Calculated properties

* orthorhombic Pt4MoNb (Pmmm): r2SCAN density of states within about 0.4 eV of the Fermi level 0.567 states/eV per atom
* (001)-oriented orthorhombic Rh3V2 surface (Immm), 6.9 Å film: r2SCAN work function 4.12 eV
* (010)-oriented orthorhombic Zn2MgSrF8 surface (Cmmm), 10.6 Å film: r2SCAN calculated smallest direct gap 5.051 eV
* CrPdP, (10-10) film, about 11 Å thick, with W for the outermost Cr: rev-vdW-DF2 net magnetic moment 0.56 μB per atom
* triclinic ordered AgCd0.5Zn1.5GaS4 (P1), Cu_Zn (site 3 of 3), 1 in 6: DD-RSH-CAM calculated gap between filled and empty levels 3.227 eV, net spin moment of the cell 1 μB, largest spin moment on one atom 0.851 μB
* orthorhombic Al2PtRh (Cmmm): rVV10 density of states within about 0.4 eV of the Fermi level 0.332 states/eV per atom
* cubic ordered Ca2Zn0.25Cd0.75Si (Pm-3m): r2SCAN formation energy -0.39 eV per atom
* monoclinic Mo3Ta5 (C2/m), Ti_Ta (site 3 of 3), 1 in 15: HSE06 substitution energy 0.30 eV
* triclinic Hg7Se2Te5 (P1): r2SCAN lattice constant a 4.573 Å, lattice constant b 7.919 Å, lattice constant c 13.68 Å
* Sc4Pd2AuIn (R-3m), (11-20) surface, 4.7 Å film: r2SCAN surface energy 1.15 J/m²
* monoclinic ordered Ga0.4Al0.6P0.6Sb0.4 (Cm), Zn_Ga (site 1 of 2), 1 in 6: SevenNet-0+D3(BJ) (machine-learned potential) substitution energy 0.15 eV
* Hg5S3Se2 (C2), (100) surface, 18.9 Å film: HSE06 calculated smallest direct gap 1.079 eV
* BeAs2 (P21/c), (100) surface, 8.4 Å film: r2SCAN electron affinity 3.85 eV
* (111)-oriented cubic iron surface (Fm-3m), 9.8 Å film: HSE06 (remark: doubtful) net magnetic moment 2.84 μB per atom
* (10-11)-oriented rhombohedral Co6NbTa6 surface (R-3m), 12.6 Å film: PBEsol surface energy 3.28 J/m²
* SrCoZnP (P4/nmm), (101) surface, 3.5 Å film: HSEsol spin polarisation near the Fermi level 26.08 %, largest spin moment on one atom 1.284 μB
* cubic PtV15 (Pm-3m), neutral H_i, 32-atom cell: r2SCAN density of states within about 0.4 eV of the Fermi level 1.226 states/eV per atom
* (110)-oriented tetragonal Mo8V surface (I4/mmm), 13.2 Å film: r2SCAN density of states within about 0.2 eV of the Fermi level 0.674 states/eV per atom
* tetragonal Ni4Pd3Co (I4/mmm): PBEsol lowest optical phonon at the zone centre (negative if imaginary) 116.5 cm⁻¹
* (110)-oriented monoclinic Zn3Ni7 surface (C2/m), 10.3 Å film: r2SCAN density of states within about 0.2 eV of the Fermi level 0.692 states/eV per atom, spin polarisation near the Fermi level -50.73 %, largest spin moment on one atom 0.816 μB
* Fe7Ni2 (P-3m1), (0001) surface, 7.3 Å film: r2SCAN surface energy 2.96 J/m²
* delafossite copper gallium oxide, Ru_Ga, 25% Ru: HSE06 calculated widest gap near the Fermi level 1.683 eV, calculated gap between filled and empty levels 1.683 eV, net spin moment of the cell 1 μB, largest spin moment on one atom 0.881 μB [measured: undoped CuGaO2 (R-3m): band gap 2.55 eV (powder, optical absorption)]
* InCu, film, in (10-10) orientation,, about 11 Å thick, with Au for the outermost In: optB86b-vdW work function 4.83 eV
* (100)-oriented tetragonal CuRuCaSi2 surface (I-4m2), 8.0 Å film: HSE03 calculated band gap 0.00 eV
* Y3RhNi (P21/m), (010) surface, 7.9 Å film: HISS density of states within about 0.2 eV of the Fermi level 0.631 states/eV per atom
* BiSbSeTe2, freestanding sheet: r2SCAN+D3(BJ) electron affinity 4.33 eV
* monoclinic EuRbS2O8 (C2/c): r2SCAN largest spin moment on one atom 5.882 μB
* MgCd3Sn2O8 (Pm): r2SCAN+D3(BJ)-ATM highest zone-centre vibration of the computed cell 632.6 cm⁻¹, energy of mixing from Cd2SnO4 and Mg2SnO4 in the Pbam structure 17.94 meV/atom
* tetragonal GaCa4P (P4/mmm): HSE06 formation energy -0.65 eV per atom
* Ag12In6Sn (R-3), neutral Sn-on-Ag antisite (10-fold site), 38-atom cell: r2SCAN density of states within about 0.4 eV of the Fermi level 0.284 states/eV per atom
* Sc2ZrPd (P4/mmm), neutral Sc vacancy, 32-atom cell: r2SCAN density of states within about 0.4 eV of the Fermi level 0.962 states/eV per atom
* (100)-oriented orthorhombic ordered Hg0.4Zn0.6S0.4Te0.6 surface (Imm2), 8.4 Å film: PBEsol calculated smallest direct gap 0.701 eV